Calculated properties

- Sn5C7Si4 (No. 156): DFT-PBEsol volume 14.6 Å³/atom
- PtInSn (No. 59): PET-OMat-S (machine-learned potential) volume 22.9 Å³/atom
- ordered Ti1.5Hf1.5N4 (No. 44): DFT-PBE volume 12.3 Å³/atom
- AgCu5Al2 (Amm2): DFT-PBEsol volume 12.7 Å³/atom
- ordered Ba0.5Sr0.5Hf0.5Ti0.5O3 (No. 216): MACE-MPA-0 (machine-learned potential) volume 13.6 Å³/atom
- Li2BiNbO6 (No. 148), P = 2 GPa: PET-OMat-S (machine-learned potential) volume 11.5 Å³/atom
- β-tin germanium: DFT-PBEsol volume 18.4 Å³/atom; vs experiment: Ge (Fd-3m): volume = 22.63 Å³/atom (diffraction)
- CaMn2Ge2 (No. 139): MACE-MPA-0 (machine-learned potential) volume 17.5 Å³/atom; vs experiment: volume = 18.92 Å³/atom (diffraction)
- TaVS5 (No. 107): PET-OMAD-S (machine-learned potential) volume 30.8 Å³/atom
- ordered InSe0.75S0.25 (No. 221), +1.5% uniaxial strain parallel to [111]: PET-OMat-S (machine-learned potential) volume 25.4 Å³/atom
- Fe7PtPd6 (No. 123): DFT-PBEsol volume 13.3 Å³/atom
- FeSO4 (ferrous sulfate) (No. 63): PET-OMat-S (machine-learned potential) (remark: doubtful: it relaxed to a cell whose proportions differ from the given one's by over 8%) volume 12.1 Å³/atom; vs experiment: FeSO4 (Pnma): volume = 11.81 Å³/atom (293 K, diffraction)
- Nb3WO8 (No. 12), -1.5% uniaxial strain parallel to [010]: DFT-PBE volume 11.7 Å³/atom
- Ba2InVO6 (P4/mmm): PET-MAD-S 1.6 (machine-learned potential) volume 13.6 Å³/atom
- Ba2BiTaO6 (No. 123), P = 6 GPa: CHGNet 0.3.0 (machine-learned potential) volume 15.7 Å³/atom
- InBSb2 (No. 156), P = 3 GPa: r2SCAN+SOC volume 24.7 Å³/atom